Computed values

## BaIrSi in #129
r²SCAN+rVV10 results
(V_xx − V_yy)/V_zz at the Ba site: 0.00
(V_xx − V_yy)/V_zz at the Si site: 0.00

## Ba8AsP3Br4 in #166
r²SCAN+rVV10 results
m_h (∥ ab): 3.5 m_0
m_h* along c: 9.6 m_0

## La2Ni2Sn3 in #63
r2SCAN results
real part ε_1 of the complex permittivity for 633 nm light: 2.8
optical dielectric constant (imaginary part, 633 nm): 18

## Ra2HfSe2S2 in #139
r²SCAN+rVV10 results
valence-band separation E_v1 − E_v2: 0.05 eV

## Cs5Nb2S4Cl9 in #71
r²SCAN+rVV10 shifted to the HSE06 gap results
long-wavelength refractive index: 1.94
high-frequency dielectric constant: 3.76
589 nm refractive index: 2.01
Δn(λ → ∞): 0.099
birefringence at a wavelength of 589 nm: 0.154
photon energy at which the direct absorption coefficient reaches 1 μm⁻¹: 3.39 eV

## Rb2ZnO2 in #14
r²SCAN + spin-orbit coupling results
SOC-induced valence-band spin splitting: 0.00 meV
valence-band spin-splitting coefficient α: 0.00 eV Å
conduction-band spin splitting: 0.00 meV
spin-splitting parameter α of the conduction band: 0.00 eV Å

## Ba2PdPtCu6 in #166
r2SCAN results
cell volume per atom: 20.1 Å^3/atom

## HfTe2S6 in #12
HSE06 results
theoretical minimum direct band gap: 1.56 eV
theoretical E_g^SOC: 1.32 eV
theoretical minimum direct band gap with spin-orbit coupling: 1.41 eV

## SrLa3Pd8 in #160
r2SCAN results
average net Bader charge per Sr atom: 1.27 e
average net Bader charge per La atom: 1.40 e
average net Bader charge per Pd atom: -0.69 e

## HfNbMo in #38
r2SCAN results
interband contribution to ε_2 at 0.5 eV: 79
interband contribution to ε_2 at 0.75 eV: 58
interband contribution to ε_2 at 1 eV: 53
interband contribution to ε_2 at 1.25 eV: 45
interband contribution to ε_2 at 1.5 eV: 42
interband contribution to ε_2 at 2 eV: 33

## MgZrZn2 in #123
r2SCAN results
R at λ = 450 nm: 52 %
R at λ = 550 nm: 47 %
R at λ = 633 nm: 49 %
R at λ = 650 nm: 48 %

## YPtZn in #189
r2SCAN results
principal component of the electric field gradient at the yttrium site: 1.28 ×10²¹ V/m²
(V_xx − V_yy)/V_zz at the Y site: 0.87
principal component of the electric field gradient at the zinc site: 2.16 ×10²¹ V/m²
(V_xx − V_yy)/V_zz at the Zn site: 0.25
Zn NQCC (absolute value): 6.37 MHz
highest Zn NQR frequency: 1.89 MHz

## C12H10BiCl3N2 in #2
HSE06 results
theoretical minimum direct band gap: 3.18 eV
theoretical E_g^SOC: 3.12 eV
theoretical minimum direct band gap with spin-orbit coupling: 3.18 eV

## Ti10Sb6P in #162, antimony-121 Mössbauer spectra
r2SCAN results
isomer shift (IS) at the Sb site relative to InSb: 1.97 mm/s
Sb Mössbauer quadrupole coupling constant e²qQ: 5.03 mm/s
principal component of the electric field gradient at the antimony site: 11.5 ×10²¹ V/m²
(V_xx − V_yy)/V_zz at the Sb site: 0.98

## Ta2Rh9Zn in P4/mmm
r2SCAN results
average QTAIM atomic volume of Ta: 11.9 Å³
average QTAIM atomic volume of Rh: 15.1 Å³
average QTAIM atomic volume of Zn: 10.7 Å³

## Ca3NiCl8 in #166
r²SCAN+U+rVV10 shifted to the HSE06 gap results
real part of the refractive index at 589 nm with the electric field perpendicular to c: 1.76
index of refraction for c-polarized light (589 nm): 1.71

## Ag2HgSnSe2S2 in #5
r²SCAN+rVV10 results
Ag 4d orbital occupancy per atom: 9.8
centroid of the occupied Ag 4d PDOS (E_VBM = 0): -3.30 eV
Hg 5d orbital occupancy per atom: 10
centroid of the occupied Hg 5d PDOS (E_VBM = 0): -6.82 eV
Sn 5s orbital occupancy per atom: 1.2
centroid of the occupied Sn 5s PDOS (E_VBM = 0): -8.65 eV

## CsCe2Br7 in #62
r²SCAN+U results
magnetisation μ_0M: 0.062 T

## Sr6MnIn(BO3)6 in #2
r²SCAN+U results
∂E_g/∂p: 2.0 meV/GPa
theoretical V(dE_g/dV): -0.18 eV
theoretical V(∂E_g^dir/∂V): -0.18 eV
relative change in magnetic moment per unit volumetric strain, (dM/M)/(dV/V): 0.15
K: 91.7 GPa

## Pd3AgB in #38
r2SCAN results
average QTAIM atomic volume of Pd: 16.2 Å³
average QTAIM atomic volume of Ag: 16.2 Å³
average QTAIM atomic volume of B: 6.0 Å³

## Mn4Te3Se in #187
r2SCAN results
stiffness coefficient c11: 91.6 GPa
stiffness coefficient c12: 41.7 GPa
stiffness coefficient c13: 36.6 GPa
stiffness coefficient c33: 103 GPa
stiffness coefficient c44: 19.6 GPa

## Sc4PtAu3 in #25
r2SCAN results
reflectance dip wavelength: 400 nm
reflectance at the dip: 37 %

## PtSnSe4 in #12
HSE06 results
theoretical bandgap: 1.04 eV

## Y3SiSe2 in #71
r2SCAN results
interband contribution to ε_2 at 3 eV: 7.5
interband contribution to ε_2 at 5 eV: 7.0

## FeRu2(CO)6Cl6·2H2O in P21/c
r²SCAN+U+rVV10 results
cell volume per atom: 16.7 Å^3/atom
expt.: volume 16.59 Å³/atom (140 K, diffraction)

## (NH4)2PO2NH2S in P-1
r²SCAN+rVV10 results
P 3p orbital occupancy per atom: 1.3
centroid of the occupied P 3p PDOS (E_VBM = 0): -5.33 eV
O 2p orbital occupancy per atom: 5.0
centroid of the occupied O 2p PDOS (E_VBM = 0): -3.17 eV
N 2p orbital occupancy per atom: 4.3
centroid of the occupied N 2p PDOS (E_VBM = 0): -6.87 eV

## spinel calcium chromite
r²SCAN+U results
average net Bader charge per Ca atom: 1.56 e
average net Bader charge per Cr atom: 1.85 e
average net Bader charge per O atom: -1.31 e

## Y2PdAu in #11
r2SCAN results
cell volume per atom: 23.1 Å^3/atom

## sodium nitride in #191
HSE06 results
theoretical bandgap: 0.00 eV

## Y6GeTe3Se2 in C2/m
HSE06 results
theoretical E_g^SOC: 0.00 eV

## BaP4O11 in P21/c
r²SCAN shifted to the HSE06 gap results
refractive index along the b axis at 589 nm: 1.48
index of refraction for c-polarized light (589 nm): 1.49
index of refraction for 589 nm light polarized perpendicular to the bc-plane: 1.51

## PtSnTe in P213
r2SCAN results
average QTAIM atomic volume of Pt: 23.1 Å³
average QTAIM atomic volume of Sn: 20.3 Å³
average QTAIM atomic volume of Te: 26.6 Å³